orthorhombic CaLaCu$_{2}$Si$_{2}$Ge$_{2}$ (space group Amm2, no. 38), periodic 1/1 multilayer | r²SCAN | volume 18.9 Å³ per atom
monoclinic GdTaO$_{4}$ (gadolinium tantalate) (space group P2/c, no. 13) | MACE-MPA-0 (machine-learned potential) | volume 13.0 Å³ per atom [experiment: volume = 12.61 Å³/atom (diffraction)]
trigonal MgYCuAs$_{2}$ (space group P3m1, no. 156) | r²SCAN | volume 20.5 Å³ per atom
monoclinic BaC$_{2}$ (barium carbide) (space group C2/m, no. 12) | HSE | volume 23.3 Å³ per atom
tetragonal LaRhPdSbAs (space group P4/nmm, no. 129) | MACE-MPA-0 (machine-learned potential) | volume 21.0 Å³ per atom
tetragonal ordered Cd$_{0.5}$Hg$_{0.5}$S (space group P4/mmm, no. 123), periodic 3/3 multilayer | r²SCAN | volume 20.8 Å³ per atom
monoclinic Hf$_{2}$CoSb (space group P2$_{1}$/m, no. 11) | PET-OMat-S (machine-learned potential) | volume 19.5 Å³ per atom
orthorhombic ordered Hf$_{0.5}$Ti$_{0.5}$In$_{0.5}$Al$_{0.25}$Ga$_{0.25}$ (space group Pmm2, no. 25), periodic 2/2 multilayer | r²SCAN+SOC | volume 18.6 Å³ per atom
rutile-type calcium bromide | GGA-PBEsol | volume 32.8 Å³ per atom [experiment: CaBr2 (Pnnm): volume = 32.74 Å³/atom (diffraction)]
VNi3 (space group Pmmn) | GGA-PBEsol | volume 10.8 Å³ per atom [experiment: VNi3 (I4/mmm): volume = 11.31 Å³/atom (diffraction)]
HfTiAg2 (space group P21/m), 4 + 4 superlattice | GGA-PBEsol | volume 17.6 Å³ per atom
CoSi (space group Pnma) | GFN1-xTB (tight binding) (remark: doubtful: it relaxed to a cell whose proportions differ from the given one's by over 8%) | volume 12.6 Å³ per atom
monoclinic IrFe$_{2}$Co$_{2}$Ni (space group P2$_{1}$, no. 4), periodic 2/2 multilayer | GGA-PBEsol | volume 11.2 Å³ per atom
monoclinic ordered Ba$_{0.5}$Sr$_{0.5}$C$_{2}$ (space group Cm, no. 8), periodic 1/1 multilayer | HSE | volume 21.3 Å³ per atom
NaLiPbGeBr3Cl3 (space group R3), 2 + 2 superlattice | GAM | volume 32.0 Å³ per atom
Cu2ScLaCa2Se6 (space group Pm), 1 + 1 superlattice | GGA-PBEsol | volume 23.2 Å³ per atom
Sr6SnSiO2 (space group P4/mmm), 2 + 2 superlattice | HSE | volume 26.4 Å³ per atom
rhombohedral ordered GaAs$_{0.25}$P$_{0.25}$Sb$_{0.5}$ (space group R$\bar{3}$m, no. 166), periodic 2/2 multilayer | MACE-MPA-0 (machine-learned potential) | volume 20.9 Å³ per atom
trigonal ordered PbSe$_{0.5}$S$_{0.5}$ (space group P$\bar{3}$m1, no. 164), periodic 3/3 multilayer | HSE | volume 27.9 Å³ per atom
MnPtSe2S2 (space group Cm), 1 + 1 superlattice | DFT-LDA (remark: doubtful: it relaxed to a cell whose proportions differ from the given one's by over 8%) | volume 17.4 Å³ per atom
CdI2-type hafnium disulfide | rVV10 | volume 22.7 Å³ per atom
SrPd2Ga (space group Pmmn) | MACE-MPA-0 (machine-learned potential) | volume 22.6 Å³ per atom
tetragonal CoCuAuNi$_{2}$ (space group P4mm, no. 99), periodic 1/1 multilayer | r²SCAN | volume 12.2 Å³ per atom
tetragonal Pd$_{2}$Pt$_{2}$NiCu$_{3}$ (space group P4mm, no. 99), periodic 1/1 multilayer | r²SCAN | volume 13.3 Å³ per atom